Calculated properties

* LiAgSc2S4 in I-4: PET-MAD-S 1.6 (machine-learned potential) elastic constant C44 14.42 GPa, Poisson's ratio (Hill average) 0.396, longitudinal speed of sound in a polycrystal 4.464 km/s, transverse speed of sound in a polycrystal 1.849 km/s, elastic Debye temperature 217.3 K
* HfTi5C3 in #157: HSE06 calculated band gap 0.00 eV
* ZrCuSi2 in #129: PBEsol formation energy -0.62 eV/atom
* Rb2HfIBr5 in #107, +1.5% [110]/[001] shear strain: AM05 calculated smallest direct gap 2.684 eV
* LiCu3TiS4 in #215: HSE06 formation energy -0.99 eV/atom
* KICl2 in #166: HSE06 volume 34.0 Å³/atom [expt.: KICl2 (P21/c): volume 33.47 Å³/atom (diffraction)]
* CuC4N3 in #46: r2SCAN+D3(BJ) (remark: doubtful: it relaxed to a cell whose proportions differ from the given one's by over 8%) lowest optical phonon at the zone centre (negative if imaginary) 64.06 cm⁻¹
* TaPd2 in #71, (001) plane strained biaxially by +2.4%: PBEsol volume 15.7 Å³/atom [expt.: unstrained TaPd2 (Immm): volume 15.36 Å³/atom (diffraction)]
* Hg2Zn3S5 in #160: PET-MAD-S 1.6 (machine-learned potential) (remark: without LO-TO splitting) highest zone-center phonon 333 cm-1
* Sn3N4 in #62: LDA (remark: doubtful: it includes the strain energy of another functional's geometry) formation energy -0.01 eV/atom
* Mg2PN3 in Cmc21: HSE06 calculated band gap 5.10 eV [expt.: band gap 5.3 eV (powder, N K-edge X-ray emission and absorption spectroscopy)]
* BaSrAg2P2 in #164: r2SCAN lattice constant a 4.452 Å, lattice constant c 8.633 Å, density 5.633 g/cm³, mean distance to the nearest neighbour 2.829 Å
* In3Al2Sb3As2 in #160: PBEsol formation energy -0.13 eV/atom
* Ba3InO in #221: LDA density of states within about 0.2 eV of the Fermi level 0.908 states/eV per atom
* Sr2MgS3 in #164, in the Ca2MgS3 lattice: M06-2X calculated smallest direct gap 6.212 eV
* Ir2CuPt in #225: r2SCAN density of states within about 0.2 eV of the Fermi level 1.165 states/eV per atom, mean Fermi velocity 2.457 10⁵ m/s